compound & space group & system & method & remark & result & expt. \\
\hline
Hf$_4$ZrRh & P4/mmm, no. 123 & (1 1 0) slab, thickness t = 9.1 Å & DFT (r2SCAN) & - & density of states within about 0.2 eV of the Fermi level 0.986 states/eV per atom & - \\
Ni$_2$Cu$_7$ & P$\bar{3}$1m, no. 162 & neutral missing Ni atom (VNi), simulation box of 27 atoms & hybrid DFT (HSE06) & - & density of states within about 0.4 eV of the Fermi level 0.305 states/eV per atom & - \\
HgSe & Pnma & - & r²SCAN+D3(BJ) & - & mean electron effective mass 0.14 m_e & HgSe (zinc blende, F-43m): electron mass = 0.03 m_e \\
BaLa$_2$Zn$_3$ & P4/mmm, no. 123 & - & r²SCAN+SOC & - & density of states within about 0.4 eV of the Fermi level 0.847 states/eV per atom & - \\
Sc$_3$Ru$_2$Pt & P4/mmm, no. 123 & - & HSEsol & - & density of states within about 0.2 eV of the Fermi level 0.362 states/eV per atom & - \\
potassium gold chloride KAuCl2 & P6_3/mmc & (11-20) slab, d_slab = 7.4 Å & DFT (r2SCAN) & - & ionization energy 6.0 eV & - \\
Ni$_3$Ag$_3$Au$_2$In$_{16}$ & I222, no. 23 & - & DFT (r2SCAN) & - & density 9.138 g/cm³; mean distance to the nearest neighbour 2.781 Å; lattice constant a 9.544 Å; lattice constant b 9.545 Å; lattice constant c 10.89 Å; mean distance from Ag to its 10 nearest neighbours 2.858 Å & - \\
Pd$_4$Au$_3$Sn & I4/mmm, no. 139 & - & r²SCAN+D3(BJ) & doubtful: it includes the strain energy of another functional's geometry & formation energy -0.3 eV/atom & - \\
β′-Mg$_9$Si$_5$ & - & substitutional Sn impurity at the Mg site (SnMg) (4-fold site), substitution level 1/18 & r²SCAN+rVV10 & - & density of states within about 0.4 eV of the Fermi level 0.184 states/eV per atom & - \\
PtSeTe & P3m1, no. 156 & neutral Pt self-interstitial (Pt$_\text{i}$), simulation box of 45 atoms & r²SCAN+D3(BJ) & - & largest shift of a host atom 0.231 Å & - \\
Rb$_3$Na$_2$AuSb$_2$ & R$\bar{3}$m, no. 166 & substitutional Sn impurity at the Sb site (SnSb), substitution level 1/8 & DFT (r2SCAN) & - & lattice constant a 5.813 Å; lattice constant c 28.38 Å; mean distance from the doped site to its nearest neighbour 2.666 Å; change in volume per atom 0.671 % & - \\
ordered In$_{0.5}$Ga$_{0.5}$Se & Pmma, no. 51 & nanosheet, 1 monolayer & HSE06+D3 & - & electron affinity 3.9 eV & - \\
NiCu$_4$Al$_5$ & P4/mmm, no. 123 & (1 0 1) slab, thickness t = 11.6 Å & r²SCAN+rVV10 & - & work function 4.6 eV & - \\
SiC$_2$N$_4$ & Pn$\bar{3}$m, no. 224 & substitutional Pt impurity at the Si site (PtSi), substitution level 1/8 & vdW-DF2 & doubtful: it includes the strain energy of another functional's geometry & substitution energy 8.5 eV & - \\
Sc$_2$GaAl$_3$N$_6$ & P3m1, no. 156 & neutral missing N atom (VN) (site 3 of 6), 48-atom supercell, referenced to the pure elements & MACE-MPA-0 (machine-learned potential) & - & formation energy 3.0 eV & - \\
Rb$_2$TiCl$_4$Br$_2$ & I4/mmm, no. 139 & - & hybrid DFT (HSE06) & - & computed smallest direct gap 3.152 eV & - \\
Pd3Au & I4/mmm & (100) surface, 7.9 Å film & DFT (PBEsol) & - & work function 5.3 eV & - \\
Na$_2$Fe$_2$OSe$_2$ & I4/mmm, no. 139 & - & DFT (r2SCAN) & - & density of states within about 0.4 eV of the Fermi level 0.298 states/eV per atom; spin polarisation near the Fermi level -78.99 %; largest spin moment on one atom 3.511 μB & ordered moment = 3 μB (powder, for Fe, 57Fe Mössbauer hyperfine field extrapolated to 0 K) \\
HfTa3C4 & Cmmm & neutral Ta vacancy (site 2 of 2), 32-atom cell, from the pure elements & LAK & doubtful: it includes the strain energy of another functional's geometry & formation energy 4.4 eV & - \\
Ca2LaZn3 & P4/mmm & - & PET-MAD-S 1.6 (machine-learned potential) & without LO-TO splitting & highest zone-center phonon frequency 172 cm-1 & - \\
TaRhCu$_4$ & F$\bar{4}$3m, no. 216 & substitutional Fe impurity at the Rh site (FeRh), substitution level 1/4 & DFT (PBEsol) & - & density of states within about 0.4 eV of the Fermi level 0.535 states/eV per atom; spin polarisation near the Fermi level -16.91 %; net spin moment of the cell 0.823 μB; largest spin moment on one atom 1.770 μB & - \\
Ba$_2$SnTe$_3$ & P$\bar{3}$m1, no. 164 & (11$\bar{2}$0) slab, thickness t = 7.1 Å & hybrid DFT (HSE06) & - & electron affinity 2.8 eV & - \\
BaAuO$_2$ & R$\bar{3}$m, no. 166 & (11$\bar{2}$0) slab, thickness t = 8.4 Å & DFT (r2SCAN) & - & surface energy 0.4 J/m2 & - \\
RuO$_2$ & Pa$\bar{3}$, no. 205 & substitutional Se impurity at the Ru site (SeRu), with 25% selenium & DFT (r2SCAN) & - & density of states within about 0.4 eV of the Fermi level 0.572 states/eV per atom & - \\